{"compound": "Cd₂PbSTe₂", "space_group": "P3m1, No. 156", "system": "(112̄0) facet, 9.3 Å thin film", "method": "DFT (PBEsol)", "calculated bandgap [eV]": 1.64}
{"compound": "Pb2SeBr2", "space_group": "R-3m", "method": "hybrid DFT (HSE06)", "calculated bandgap [eV]": 2.04}
{"compound": "α-ZrSi", "space_group": "Pnma", "experiment": "band gap 0 eV (B27, metallic, no gap)", "method": "SG4", "calculated bandgap [eV]": 0.00}
{"compound": "CuNiZr₂", "space_group": "P2₁/m, No. 11", "system": "(0 0 1) facet, 11.9 Å thin film", "method": "r2SCAN+rVV10+SOC", "calculated bandgap [eV]": 0.00}
{"compound": "Al₄CoIrRh₂", "space_group": "R3̄m, No. 166", "system": "(101̄0) facet, 6.0 Å thin film", "method": "hybrid DFT (HSE06)", "calculated bandgap [eV]": 0.00}
{"compound": "IrPtGe2", "space_group": "P21/m", "system": "(010) surface, 5.5 Å film", "method": "hybrid DFT (HSE06)", "calculated bandgap [eV]": 0.00}
{"compound": "BaRhTeO6", "space_group": "P312", "system": "(11-20) surface, 7.8 Å film", "method": "hybrid DFT (HSE06)", "calculated bandgap [eV]": 0.00}
{"compound": "SSb₃ScSe₄Te", "space_group": "Pm, No. 6", "method": "HSE06+D3", "calculated bandgap [eV]": 0.72}
{"compound": "AgC₂Nb₄Sn", "space_group": "P6̄m2, No. 187", "system": "(112̄0) facet, 4.8 Å thin film", "method": "HISS", "calculated bandgap [eV]": 0.00}
{"compound": "La8Bi2As3PTe2", "space_group": "C2/m", "method": "DFT (PBEsol)", "calculated bandgap [eV]": 0.00}
{"compound": "Cu2HgSnS4", "space_group": "Pmn21", "system": "(110) surface, 10.1 Å film", "experiment": "bulk Cu2HgSnS4 (I-42m): band gap 0.9 eV (powder, diffuse reflectance)", "method": "sX-LDA", "calculated bandgap [eV]": 1.42}
{"compound": "CoLaSr", "space_group": "Cmcm, No. 63", "method": "hybrid DFT (HSE06)", "calculated bandgap [eV]": 0.00}
{"compound": "AgF₆FeK", "space_group": "C2, No. 5", "system": "(1 0 0) facet, 8.8 Å thin film", "method": "HSE12", "calculated bandgap [eV]": 2.95}
{"compound": "AuGeLa₂", "space_group": "P4/mmm, No. 123", "system": "(1 1 0) facet, 7.7 Å thin film", "method": "r2SCAN+SOC", "calculated bandgap [eV]": 0.00}
{"compound": "Co₃Ge₄NiTi₂", "space_group": "C222, No. 21", "method": "hybrid DFT (HSE06)", "calculated bandgap [eV]": 0.00}
{"compound": "MgLaNO", "space_group": "Pca21", "system": "(100) surface, 8.5 Å film", "method": "HISS", "calculated bandgap [eV]": 3.00}
{"compound": "CuNi₂S₆", "space_group": "C2/m, No. 12", "method": "HISS+SOC", "calculated bandgap [eV]": 0.00}
{"compound": "Ge₃O₈Zn₂", "space_group": "C2/m, No. 12", "method": "DFT (r2SCAN)", "calculated bandgap [eV]": 2.91}
{"compound": "ZrS₂ (zirconium disulfide)", "space_group": "Cmc2₁, No. 36", "experiment": "ZrS2 (P-3m1): band gap 1.68 eV (n-type)", "method": "HSE06+D3(BJ)", "calculated bandgap [eV]": 1.77}
{"compound": "CuInSTe", "space_group": "Cc, No. 9", "method": "HSE12", "calculated bandgap [eV]": 1.42}
{"compound": "NaRuBi2O6", "space_group": "P21/c", "method": "hybrid DFT (HSE06)", "remark": "not the ground state", "calculated bandgap [eV]": 1.34}
{"compound": "ZrAg4", "space_group": "Immm", "method": "SCAN+rVV10", "calculated bandgap [eV]": 0.00}
{"compound": "Mo₂ReSe₈W", "space_group": "Pm, No. 6", "method": "rev-vdW-DF2", "calculated bandgap [eV]": 0.00}
{"compound": "InAl2Se3", "space_group": "C2/m", "method": "rev-vdW-DF2", "calculated bandgap [eV]": 1.03}
{"compound": "Ti4MnCo5", "space_group": "P4/mmm", "system": "(110) surface, 8.3 Å film", "method": "DFT (PBEsol)", "calculated bandgap [eV]": 0.00}
{"compound": "GaNiV", "space_group": "P6̄m2, No. 187", "method": "hybrid DFT (HSE06)", "calculated bandgap [eV]": 0.00}
{"compound": "Ga₂LaSc₂", "space_group": "I4/mmm, No. 139", "system": "(1 0 0) facet, 4.4 Å thin film", "method": "hybrid DFT (HSE06)", "calculated bandgap [eV]": 0.00}
{"compound": "Cl₂CuLi₄N", "space_group": "Immm, No. 71", "system": "(1 0 0) facet, 7.2 Å thin film", "method": "hybrid DFT (HSE06)", "calculated bandgap [eV]": 1.68}
{"compound": "Co₄Nb₅TiW₂", "space_group": "I4/mmm, No. 139", "method": "hybrid DFT (HSE06)", "calculated bandgap [eV]": 0.00}
{"compound": "CdS₅SeZn₅", "space_group": "P2, No. 3", "method": "DFT (r2SCAN)", "calculated bandgap [eV]": 2.23}
{"compound": "AlAu", "space_group": "P4/nmm, No. 129", "system": "(0 0 1) facet, 15.8 Å thin film", "experiment": "bulk AlAu (phase not stated): band gap 0 eV (metallic, no gap)", "method": "r2SCAN+D4", "calculated bandgap [eV]": 0.00}
{"compound": "CuGe₂PtSr", "space_group": "I4̄m2, No. 119", "system": "(1 0 0) facet, 8.6 Å thin film", "method": "hybrid DFT (HSE06)", "calculated bandgap [eV]": 0.00}